Compound	Symmetry	Functional	Result	experiment
Ir₃ErB₂	P6/mmm	r2SCAN	ħω_p,a 3.3 eV; ħω_p,c 6.0 eV	-
NiZr₂P₂	P6₃/mmc	r2SCAN	free-carrier plasma frequency 2.4 eV; Fermi-surface rms of the electron group velocity 0.48 ×10⁶ m/s; Fermi-level density of states g(E_F) summed over spin 0.15 per eV per atom; dimensionless electron–phonon coupling (EPC) strength λ 0.15; transport EPC parameter 0.15; median phonon energy weighted by α_tr²F(ω)/ω 20 meV	-
ZrPtAl	P-62c	r2SCAN	ħω_p,a 1.2 eV; ħω_p,c 3.3 eV	-
Ni₇Nd₂P₄	Pmn2₁	PBEsol	free-carrier plasma frequency 2.0 eV; Fermi-surface rms of the electron group velocity 0.18 ×10⁶ m/s; ω_log 20 meV; coupling-weighted RMS phonon energy 25 meV; product λ⟨ω²⟩ of electron-phonon coupling strength and mean-square phonon energy 200 meV²; phonon energy ħω where cumulative λ(ω) reaches λ/2 19 meV	-
In₂Pd₈Se	P4/mmm	r2SCAN	free-carrier plasma frequency 3.0 eV; Fermi-surface rms of the electron group velocity 0.44 ×10⁶ m/s; ω_log 12 meV; coupling-weighted RMS phonon energy 15 meV; product λ⟨ω²⟩ of electron-phonon coupling strength and mean-square phonon energy 43 meV²; phonon energy ħω where cumulative λ(ω) reaches λ/2 12 meV	-
Ga₂NiHf₆	P6̄2m	PBEsol + spin-orbit coupling	ħω_p,a 2.0 eV; ħω_p,c 5.9 eV	-
In₂Ir₂Sr	I4/mmm	PBEsol + spin-orbit coupling	free-carrier plasma frequency 3.9 eV; Fermi-surface rms of the electron group velocity 0.55 ×10⁶ m/s; ω_log 9.2 meV; coupling-weighted RMS phonon energy 12 meV; product λ⟨ω²⟩ of electron-phonon coupling strength and mean-square phonon energy 40 meV²; phonon energy ħω where cumulative λ(ω) reaches λ/2 8.3 meV	-
AuHf₂	I4/mmm	PBEsol + spin-orbit coupling	ħω_p,a 3.8 eV; ħω_p,c 3.4 eV	-
Hf2InC MAX phase	P63/mmc	PBEsol + spin-orbit coupling	ħω_p,a 4.7 eV; ħω_p,c 1.9 eV	-
Sn₃PdRh₂Y₃	P6̄2m	r2SCAN	ħω_p,a 2.6 eV; ħω_p,c 4.9 eV	-
kotulskite (PdTe)	-	r2SCAN	free-carrier plasma frequency 5.7 eV; Fermi-surface rms of the electron group velocity 0.61 ×10⁶ m/s; Fermi-level density of states g(E_F) summed over spin 0.73 per eV per atom; dimensionless electron–phonon coupling (EPC) strength λ 0.80; transport EPC parameter 0.89; median phonon energy weighted by α_tr²F(ω)/ω 10 meV	electron–phonon coupling constant = 0.7 (polycrystal, by McMillan's formula, McMillan formula from Tc and a Debye temperature of 200 K)
Hf4AlC2S	P-6m2	PBEsol + spin-orbit coupling	free-carrier plasma frequency 3.2 eV; Fermi-surface rms of the electron group velocity 0.50 ×10⁶ m/s; Fermi-level density of states g(E_F) summed over spin 0.24 per eV per atom; dimensionless electron–phonon coupling (EPC) strength λ 0.21; transport EPC parameter 0.21; median phonon energy weighted by α_tr²F(ω)/ω 21 meV	-